Computed values

Mg3Au (space group P-3c1) by r2SCAN → cell volume per atom 19.9 Å3/atom [experimental value: volume = 19.73 Å³/atom (diffraction)]
orthorhombic As4 Tb5 Te1 (space group Immm, no. 71) by r2SCAN → cell volume per atom 25.7 Å3/atom
monoclinic Ca8 Ge1 Mn8 O32 Si7 (space group Cm, no. 8) by HSE06 → cell volume per atom 12.9 Å3/atom
Rb2GeSe3 (space group P-1) by r2SCAN → cell volume per atom 34.9 Å3/atom [experimental value: Rb2GeSe3 (C2/m): volume = 33.99 Å³/atom (diffraction)]
trigonal C1 Nb1 V1 (space group P3m1, no. 156) by r2SCAN → cell volume per atom 12.5 Å3/atom
rhombohedral As2 K4 Zn1 (space group R-3m, no. 166) by r2SCANh → cell volume per atom 36.4 Å3/atom [experimental value: volume = 36.67 Å³/atom (293 K, diffraction)]
tetragonal B2 Be1 Co2 (space group P4/mbm, no. 127) by r2SCAN → cell volume per atom 7.7 Å3/atom
Nb5Si2As (space group I4/mcm) by r2SCAN → cell volume per atom 16.2 Å3/atom
orthorhombic Cd1 Ga4 Sb4 Se1 (space group Imm2, no. 44) by r2SCAN → cell volume per atom 28.8 Å3/atom
tetragonal Au2 Ba1 O8 Sr4 (space group I4/mmm, no. 139) by r2SCAN → cell volume per atom 15.6 Å3/atom
BiSb3Se6 (space group P21/m) by r2SCAN+rVV10 → cell volume per atom 27.9 Å3/atom
rhombohedral Al3 Cd1 Sb3 Te1 (space group R3m, no. 160) by r2SCAN+rVV10 → cell volume per atom 30.5 Å3/atom
tetragonal Bi1 Mn1 Pd6 (space group P4/mmm, no. 123) by r2SCAN → cell volume per atom 16.0 Å3/atom
orthorhombic Ga1 Hg1 Sb1 Te1 (space group Pmm2, no. 25) by r2SCAN+rVV10 → cell volume per atom 31.7 Å3/atom
monoclinic Ge1 Li1 Sb1 Se3 (space group P21, no. 4) by r2SCAN+rVV10 → cell volume per atom 23.3 Å3/atom
rhombohedral Pt1 Te1 (space group R-3m, no. 166) by vdW-DF-cx → cell volume per atom 22.6 Å3/atom [experimental value: volume = 22.65 Å³/atom (diffraction)]
tetragonal Ga1 Pt1 Zn1 (space group P42/mmc, no. 131) by MS2 → cell volume per atom 16.9 Å3/atom
hexagonal Bi3 Cu1 Zr5 (space group P63/mcm, no. 193) by r2SCAN → cell volume per atom 21.9 Å3/atom [experimental value: volume = 22.81 Å³/atom (293 K, diffraction)]
cubic Ag1 In5 O8 (space group F-43m, no. 216) by r2SCAN+rVV10 → cell volume per atom 13.8 Å3/atom
orthorhombic Al4 Gd1 (space group Imma, no. 74) by r2SCAN → cell volume per atom 19.0 Å3/atom
RbSrBO3 (space group P63/mmc) by r2SCAN → cell volume per atom 15.7 Å3/atom
Ga7Ti8IrF48 (space group P-1) by r2SCAN+U → cell volume per atom 12.5 Å3/atom
cubic Ag3 Ge1 O4 (space group P-43n, no. 218) by r2SCAN → cell volume per atom 13.7 Å3/atom
rhombohedral Cr1 Mn2 O6 Sb1 (space group R3, no. 146) by r2SCAN+U → cell volume per atom 11.3 Å3/atom [experimental value: Cr1 Mn2 O6 Sb1 (P21/c): volume = 10.63 Å³/atom (300 K, diffraction)]
monoclinic LiC6O5N2H5 (space group P21/m, no. 11) by r2SCAN+D4 → cell volume per atom 9.1 Å3/atom [experimental value: volume = 9.64 Å³/atom (293 K, diffraction)]
trigonal Ga8 Li1 Mg3 (space group P3m1, no. 156) by r2SCAN → cell volume per atom 18.2 Å3/atom
TiNb2Te6 (space group C2/m) by rev-vdW-DF2 → cell volume per atom 26.3 Å3/atom
orthorhombic Co1 Ga2 Mg1 (space group Cmcm, no. 63) by r2SCAN → cell volume per atom 15.2 Å3/atom
rhombohedral Lu2 Zn17 (space group R-3m, no. 166) by r2SCAN → cell volume per atom 15.2 Å3/atom [experimental value: volume = 15.85 Å³/atom (diffraction)]
Ga32P32O (space group Cm), no spin by r2SCAN+rVV10 → cell volume per atom 20.0 Å3/atom
orthorhombic Co5 Ti1 (space group Cmmm, no. 65) by r2SCAN → cell volume per atom 11.4 Å3/atom
rhombohedral ordered Hg0.5Zn0.5S (space group R3m, no. 160) by r2SCANh → cell volume per atom 22.6 Å3/atom